First-principles data

Task: estimate the optB88-vdW result for rhombohedral BaTiO3 [R3m] (+2.25% uniaxial strain along [11-20]).
Answer: E_strained − E_unstrained 2.160 meV/atom and uniaxial stress (+ tensile, − compressive) 2.825 GPa

Q: What does LDA give for NiSc2Mg2 [I4/mmm] (+1% isotropic strain within the (001) plane)?
A: The atomic volume is 19 Å³/atom.

Task: estimate the HSE06+D3(BJ) result for HfSeTe [P3m1] ([11-20] axis strained uniaxially by +2.4%).
Answer: D(E) averaged from about 0.2 eV below to about 0.2 eV above EF 0.140 states/eV per atom, E_strained − E_unstrained 3.983 meV/atom and uniaxial stress (+ tensile, − compressive) 2.207 GPa

Q: What does HSE12s give for Ni2ZrSi2 [I4/mmm] (-0.75% isotropic strain within the (110) plane)?
A: The atomic volume is 13 Å³/atom.
When unstrained Ni2ZrSi2 (I4/mmm) is measured, the volume is 13.61 Å³/atom (diffraction).

Q: What does HSE06+D3 give for BCl3 [P63/m]?
A: The lowest ω_opt(Γ) (< 0 if imaginary) is 30.05 1/cm.

Q: What does TPSS give for RuMo2 [P-3m1]?
A: The computed band-gap energy is 0.0 eV.

Task: estimate the PBEsol result for Al5Ni2IrRu2 [P4mm] (uniaxial strain ∥ [100]: +3%, transverse dimensions constant).
Answer: electron-phonon coupling strength λ 0.275 and electronic mean free path ℓ at 300 K 10.87 nm

Task: estimate the DSH result for zinc-blende MgTe ([001] axis strained uniaxially by -2.4%).
Answer: computed band-gap energy 3.7 eV
When unstrained MgTe (zincblende, F-43m) is measured, the band gap is 3.4 eV (direct, low temperature).

Task: estimate the HSE06 result for CoAlLi2O4 [P2/m].
Answer: E_f -2.3 eV per atom

Task: estimate the PBEsol result for CuRh2Y2 [Immm].
Answer: computed band-gap energy 0.0 eV

Task: estimate the r2SCAN result for clinosafflorite (CoAs2).
Answer: atomic volume 15 Å³/atom
Experiment gives CoAs2 (P21/c) a volume of 15.42 Å³/atom (diffraction).

Q: What does r2SCAN give for Pd2Ti [I4/mmm] ([100] axis strained uniaxially by +3%) (remark: without LO-TO splitting)?
A: The highest-frequency Γ mode without LO–TO splitting is 210 1/cm.

Q: What does optB88-vdW give for ordered Sn0.4Si0.1Ge0.5 [R3m]?
A: The D(E) averaged from about 0.4 eV below to about 0.4 eV above EF is 0.070 states/eV per atom.

Task: estimate the LDA result for Sc3GeSe2 [Immm].
Answer: lowest ω_opt(Γ) (< 0 if imaginary) 108.8 1/cm

Task: estimate the HSE06 result for Zn4CdSeTe4 [R3m] (+2.4% isotropic strain within the (10-10) plane).
Answer: computed band-gap energy 1.0 eV

Task: estimate the SOGGA11 result for BaSiN2 [I-42d] (+1.6% isotropic strain within the (110) plane).
Answer: computed smallest direct gap 2.838 eV
Measurements on unstrained BaSiN2 (Cmce) find a band gap of 4.1 eV (powder, diffuse reflectance).